Simulation summary

Ni4Si3Ge (Pm) by PET-OMat-S (machine-learned potential) => modulus of rigidity (Hill average) 58.65 GPa, polycrystalline Young's modulus (Hill) 156.3 GPa, highest Γ-point phonon frequency of the simulation cell 393.2 cm⁻¹, formation energy referenced to the Pnma phases of NiGe and NiSi 10.68 meV/atom, ν (Hill average) 0.333, longitudinal wave velocity of the polycrystalline aggregate 5.995 km s⁻¹
CdCu2Li (P6_3/mmc) by PET-MAD-S 1.6 (machine-learned potential) => modulus of rigidity (Hill average) 21.55 GPa, polycrystalline Young's modulus (Hill) 58.52 GPa, elastic modulus C11 82.44 GPa, elastic modulus C12 53.87 GPa, elastic modulus C13 48.74 GPa, elastic modulus C33 175.8 GPa
BaSr2Ca15 (C2/m) by MACE-MPA-0 (machine-learned potential) => modulus of rigidity (Hill average) 7.20 GPa, polycrystalline Young's modulus (Hill) 18.80 GPa, highest Γ-point phonon frequency of the simulation cell 138.1 cm⁻¹, formation energy referenced to the C2/m phases of SrCa5 and BaCa5 -0.203 meV/atom, ν (Hill average) 0.305, longitudinal wave velocity of the polycrystalline aggregate 3.692 km s⁻¹
gallium phosphide (GaP) by PBE+D3(BJ) => modulus of rigidity (Hill average) 50.29 GPa, polycrystalline Young's modulus (Hill) 126.3 GPa, elastic modulus C11 132.3 GPa, elastic modulus C12 62.96 GPa, elastic modulus C44 64.53 GPa, highest Γ-point phonon frequency of the simulation cell 366.7 cm⁻¹; vs observed: shear modulus 56 GPa (polycrystal, 298 K), Young's modulus 140 GPa, C11 140.5 GPa (298 K), C12 63 GPa (cubic, single crystal, 298 K), C44 70 GPa
AlGaInN3 (P3m1) by DFT (PBEsol) => modulus of rigidity (Hill average) 83.28 GPa, polycrystalline Young's modulus (Hill) 214.5 GPa, elastic modulus C11 283.4 GPa, elastic modulus C12 112.0 GPa
AlSc2N3 (I4/mmm) by PET-OMat-S+D3(BJ) (machine-learned potential) => modulus of rigidity (Hill average) 164.9 GPa, polycrystalline Young's modulus (Hill) 394.4 GPa
HfGeSi4N8 (Pm) by PET-OMAD-S (machine-learned potential) => modulus of rigidity (Hill average) 51.03 GPa, polycrystalline Young's modulus (Hill) 141.0 GPa, highest Γ-point phonon frequency of the simulation cell 1068 cm⁻¹, ν (Hill average) 0.381, longitudinal wave velocity of the polycrystalline aggregate 7.449 km s⁻¹, polycrystalline transverse sound velocity 3.266 km s⁻¹
Al2GaAsSb2 (P3m1) by PET-OMat-S (machine-learned potential) => modulus of rigidity (Hill average) 31.33 GPa, polycrystalline Young's modulus (Hill) 78.18 GPa, elastic modulus C11 97.81 GPa, elastic modulus C12 30.93 GPa, elastic modulus C13 24.94 GPa, elastic modulus C33 107.8 GPa
HgCd4Te5 (Imm2) by DFT (PBEsol) => modulus of rigidity (Hill average) 14.11 GPa, polycrystalline Young's modulus (Hill) 37.95 GPa, ν (Hill average) 0.345, longitudinal wave velocity of the polycrystalline aggregate 3.098 km s⁻¹, polycrystalline transverse sound velocity 1.507 km s⁻¹
AlGaSbAs (I2_12_12_1) by PET-MAD-S 1.6 (machine-learned potential) => modulus of rigidity (Hill average) 33.84 GPa, polycrystalline Young's modulus (Hill) 85.01 GPa, highest Γ-point phonon frequency of the simulation cell 351.3 cm⁻¹, formation energy referenced to the P-4m2 phases of GaAlSb2 and GaAlAs2 18.42 meV/atom
Sn3SiGe4 (P-43m) by DFT-LDA => modulus of rigidity (Hill average) 41.89 GPa, polycrystalline Young's modulus (Hill) 102.4 GPa, formation energy referenced to the F-43m phases of SiGe and SnGe 26.69 meV/atom
NiCo5Pt2 (Immm) by EAM (force field) => modulus of rigidity (Hill average) 57.52 GPa, polycrystalline Young's modulus (Hill) 156.9 GPa, highest Γ-point phonon frequency of the simulation cell 283.7 cm⁻¹, formation energy referenced to the Cmmm phases of PtNi3 and PtCo3 0.282 meV/atom, ν (Hill average) 0.364, longitudinal wave velocity of the polycrystalline aggregate 4.544 km s⁻¹
Ga2ScYN4 (P2/m) by SevenNet-l3i5 (machine-learned potential) => modulus of rigidity (Hill average) 50.85 GPa, polycrystalline Young's modulus (Hill) 139.9 GPa, ν (Hill average) 0.375, longitudinal wave velocity of the polycrystalline aggregate 6.561 km s⁻¹, polycrystalline transverse sound velocity 2.930 km s⁻¹, Debye characteristic temperature from elastic data 435.5 K
Al6NiRh3RuIr (Fmmm) by SevenNet-l3i5 (machine-learned potential) => modulus of rigidity (Hill average) 56.47 GPa, polycrystalline Young's modulus (Hill) 154.6 GPa, highest Γ-point phonon frequency of the simulation cell 344.1 cm⁻¹, formation energy referenced to the Pmmm phases of Ru2Rh3NiAl6 and Ir2Rh3NiAl6 -3.423 meV/atom, ν (Hill average) 0.368, longitudinal wave velocity of the polycrystalline aggregate 5.643 km s⁻¹
In3ScO6 (Pc) by MACE-MPA-0 (machine-learned potential) => modulus of rigidity (Hill average) 69.34 GPa, polycrystalline Young's modulus (Hill) 181.9 GPa, highest Γ-point phonon frequency of the simulation cell 581.0 cm⁻¹, formation energy referenced to the Pbcn phases of In2O3 and Sc2O3 14.52 meV/atom, ν (Hill average) 0.312, longitudinal wave velocity of the polycrystalline aggregate 6.270 km s⁻¹
Sb4SSeTe4 (Pm) by PET-OMat-S+D3(BJ) (machine-learned potential) => modulus of rigidity (Hill average) 18.77 GPa, polycrystalline Young's modulus (Hill) 47.41 GPa, ν (Hill average) 0.263
Al2Ga4P3As3 (Cm) by GFN1-xTB (tight binding) => modulus of rigidity (Hill average) 32.55 GPa, polycrystalline Young's modulus (Hill) 82.57 GPa, highest Γ-point phonon frequency of the simulation cell 386.8 cm⁻¹, formation energy referenced to the P3m1 phases of Ga2PAs and Al2PAs -34.41 meV/atom, ν (Hill average) 0.269, hardness (Vickers, empirical estimate) 4.914 GPa
W2ZnCdO8 (P2) by DFT (PBEsol) => modulus of rigidity (Hill average) 42.15 GPa, polycrystalline Young's modulus (Hill) 114.8 GPa
Sn4Au4Sc3Lu (P-43m) by r2SCAN+rVV10 => modulus of rigidity (Hill average) 52.00 GPa, polycrystalline Young's modulus (Hill) 133.5 GPa, highest Γ-point phonon frequency of the simulation cell 232.1 cm⁻¹, formation energy referenced to the F-43m phases of ScAuSn and LuAuSn 2.692 meV/atom, ν (Hill average) 0.284, longitudinal wave velocity of the polycrystalline aggregate 4.232 km s⁻¹
SnSi2Ge3 (P3m1) by DFT (PBE) => modulus of rigidity (Hill average) 41.91 GPa, polycrystalline Young's modulus (Hill) 102.5 GPa, elastic modulus C11 120.5 GPa, elastic modulus C12 35.33 GPa, elastic modulus C13 27.18 GPa, elastic modulus C33 134.4 GPa
cubic strontium hafnate by PBE+U => modulus of rigidity (Hill average) 101.0 GPa, polycrystalline Young's modulus (Hill) 251.4 GPa, elastic modulus C11 345.4 GPa, elastic modulus C12 73.06 GPa, elastic modulus C44 82.57 GPa, ν (Hill average) 0.244; vs observed: SrHfO3 (orthorhombic perovskite, Pnma): shear modulus 87.9 GPa (ceramic, 298 K, 91% dense, ultrasonic pulse-echo); SrHfO3 (perovskite, Pnma): Young's modulus 194 GPa
Zn2HgCdP2BrCl (Cm) by PET-OMAD-S (machine-learned potential) => modulus of rigidity (Hill average) 13.68 GPa, polycrystalline Young's modulus (Hill) 36.28 GPa, highest Γ-point phonon frequency of the simulation cell 383.2 cm⁻¹, formation energy referenced to the Pmm2 phases of CdHgZn2P2Br2 and CdHgZn2P2Cl2 0.924 meV/atom, ν (Hill average) 0.326, longitudinal wave velocity of the polycrystalline aggregate 3.212 km s⁻¹
TiReFeCo (P4mm) by PET-OMat-S (machine-learned potential) => modulus of rigidity (Hill average) 54.05 GPa, polycrystalline Young's modulus (Hill) 147.2 GPa, elastic modulus C11 221.1 GPa, elastic modulus C12 175.2 GPa, elastic modulus C13 153.1 GPa, elastic modulus C33 201.7 GPa
Sn3Si5 (P-43m) by PET-OMat-S (machine-learned potential) => modulus of rigidity (Hill average) 38.02 GPa, polycrystalline Young's modulus (Hill) 94.32 GPa, highest Γ-point phonon frequency of the simulation cell 410.6 cm⁻¹, enthalpy of mixing ΔH_mix with respect to pure Fd-3m silicon and Fd-3m tin 148.5 meV/atom, ν (Hill average) 0.240, hardness (Vickers, empirical estimate) 5.740 GPa
Cs2Pt3S4 (Fmmm) by PET-MAD-S 1.6 (machine-learned potential) => modulus of rigidity (Hill average) 10.95 GPa, polycrystalline Young's modulus (Hill) 28.97 GPa, ν (Hill average) 0.323, longitudinal wave velocity of the polycrystalline aggregate 2.527 km s⁻¹, polycrystalline transverse sound velocity 1.292 km s⁻¹, Debye characteristic temperature from elastic data 142.7 K
ScBi2AlO6 (R3) by DFT (PBE) => modulus of rigidity (Hill average) 62.86 GPa, polycrystalline Young's modulus (Hill) 159.2 GPa, elastic modulus C11 240.0 GPa, elastic modulus C12 113.5 GPa
Ga4SbAs3 (P-43m) by DFT-LDA => modulus of rigidity (Hill average) 40.20 GPa, polycrystalline Young's modulus (Hill) 100.4 GPa, elastic modulus C11 105.1 GPa, elastic modulus C12 47.52 GPa, elastic modulus C44 50.30 GPa, ν (Hill average) 0.249
Zr6C5N (P-31m) by MACE-MPA-0 (machine-learned potential) => modulus of rigidity (Hill average) 143.1 GPa, polycrystalline Young's modulus (Hill) 355.0 GPa, highest Γ-point phonon frequency of the simulation cell 656.5 cm⁻¹, formation energy referenced to the P63/mmc phases of ZrN and ZrC -26.04 meV/atom
GaIn3SbP3 (R3m) by DFT-LDA => modulus of rigidity (Hill average) 31.83 GPa, polycrystalline Young's modulus (Hill) 82.21 GPa, highest Γ-point phonon frequency of the simulation cell 315.2 cm⁻¹, formation energy referenced to the P-43m phases of In4SbP3 and Ga4SbP3 13.54 meV/atom, ν (Hill average) 0.291, hardness (Vickers, empirical estimate) 4.806 GPa
gallium arsenide (GaAs) by MACE-MPA-0 (machine-learned potential) => modulus of rigidity (Hill average) 33.22 GPa, polycrystalline Young's modulus (Hill) 85.07 GPa, elastic modulus C11 92.01 GPa, elastic modulus C12 50.91 GPa, elastic modulus C44 45.83 GPa, ν (Hill average) 0.281; vs observed: shear modulus 46.6 GPa, Young's modulus 116 GPa, C11 118.8 GPa (single crystal, 293 K, ultrasonic), C12 53.2 GPa, C44 59.5 GPa (cubic), Poisson's ratio 0.24
Hg2CdZnS4 (P-42m) by Stillinger-Weber (force field) => modulus of rigidity (Hill average) 27.58 GPa, polycrystalline Young's modulus (Hill) 72.80 GPa, highest Γ-point phonon frequency of the simulation cell 412.1 cm⁻¹, formation energy referenced to the P-43m phases of CdHg3S4 and Zn3CdS4 10.63 meV/atom, ν (Hill average) 0.320, longitudinal wave velocity of the polycrystalline aggregate 4.099 km s⁻¹
AlGa7P2As6 (Cm) by PET-OMAD-S (machine-learned potential) => modulus of rigidity (Hill average) 38.11 GPa, polycrystalline Young's modulus (Hill) 96.21 GPa, highest Γ-point phonon frequency of the simulation cell 399.5 cm⁻¹, formation energy referenced to the Amm2 phases of Ga4PAs3 and Al4PAs3 1.620 meV/atom